Calculations on hexagonal RuSn8 in P-62m with MACE-MPA-0 (machine-learned potential) yield a volume of 25.6 Å³ per atom.

With PBEsol, we obtain for MnFeCo2As2 in Pmc21 a volume of 12.1 Å³ per atom.

Calculations on orthorhombic Zr2VN3 in Immm with PBEsol yield a volume of 10.9 Å³ per atom.

With r²SCAN+D4, we obtain for monoclinic InGa3N3As in Cm a volume of 14.8 Å³ per atom.

Calculations on orthorhombic La2SnO5 in Pbam with PBEsol yield a volume of 13.4 Å³ per atom.

With HSE06, we obtain for monoclinic Cu2HgSiSeTe3 in Cm a volume of 26.8 Å³ per atom.

Calculations on orthorhombic ordered In0.2Al0.8As0.2P0.8 in Imm2 with r2SCAN yield a volume of 21.9 Å³ per atom.

With LDA, we obtain for orthorhombic BaAgCuS2 in Cmme a volume of 20.4 Å³ per atom.

Calculations on monoclinic Pd4Pt2CoAl2 in Cm with PET-OMat-S (machine-learned potential) yield a volume of 14.5 Å³ per atom.

With rev-vdW-DF2, we obtain for TaVCdBr6 in Cm a volume of 24.9 Å³ per atom.

With SevenNet-l3i5 (machine-learned potential), we obtain for orthorhombic Mg8Au3Bi2 in Cmmm a volume of 24.3 Å³ per atom.

Calculations on hexagonal IrCo3 in P-6m2 with PBEsol yield a volume of 11.6 Å³ per atom.

With HSE06, we obtain for β-cristobalite-type GeO2 in I-42d (remark: doubtful: two programs disagree under PBEsol) a volume of 16.6 Å³ per atom. Experiment gives GeO2 (P42/mnm) a volume of 9.23 Å³/atom (diffraction).

Calculations on triclinic ordered Ba0.5Sr1.5Cu2O3 in P1 with MACE-MPA-0+D3(BJ) (machine-learned potential) yield a volume of 18.9 Å³ per atom.

Calculations on SrAl2TiO6 in C2/c with MACE-MPA-0 (machine-learned potential) yield a volume of 13.6 Å³ per atom.

With r2SCAN, we obtain for tetragonal IrRhGa8Al2 in I422 a volume of 16.5 Å³ per atom.

Calculations on CdGa2GeN4 in I-42m with vdW-DF2 yield a volume of 13.5 Å³ per atom.

Calculations on monoclinic Ca4CoNiO6 in C2/m with PBEsol yield a volume of 12.0 Å³ per atom.

Calculations on hexagonal YCuP in P-6m2 with r2SCAN yield a volume of 17.5 Å³ per atom.

With PBEsol, we obtain for tetragonal BaTa4O6 in P4/mmm a volume of 12.9 Å³ per atom.

With MACE-MPA-0 (machine-learned potential), we obtain for orthorhombic Zr6NO2 in Pnnm a volume of 16.1 Å³ per atom.

Calculations on monoclinic Y2Ta2C3 in C2/m with PBEsol yield a volume of 15.2 Å³ per atom.

Calculations on Hf5NbPd4Al6 in Amm2 with PBEsol yield a volume of 17.7 Å³ per atom.

With PBEsol, we obtain for Hf2PdNi3Al2 in P3m1 a volume of 14.7 Å³ per atom.

Calculations on Ti4Co3 in P63/m with r2SCAN yield a volume of 13.6 Å³ per atom.

Calculations on monoclinic Cd3Zn3Te3SSe2 in Cm with Stillinger-Weber (force field) yield a volume of 27.4 Å³ per atom.

With MACE-MPA-0 (machine-learned potential), we obtain for V4FeGe3 in I4/mcm a volume of 13.4 Å³ per atom.

With SevenNet-l3i5 (machine-learned potential), we obtain for monoclinic Th2NAsO in P2/m a volume of 20.0 Å³ per atom.

Calculations on monoclinic Mg2PbCu2In2 in C2/m with PBEsol yield a volume of 20.1 Å³ per atom.

With PET-MAD-S 1.6 (machine-learned potential), we obtain for hexagonal NbCu2 in P6/mmm a volume of 13.6 Å³ per atom.

With HSE06, we obtain for monoclinic RbBeI3 in C2/m a volume of 41.4 Å³ per atom.

Calculations on orthorhombic TiV3In2 in Amm2 with HSE06 yield a volume of 16.3 Å³ per atom.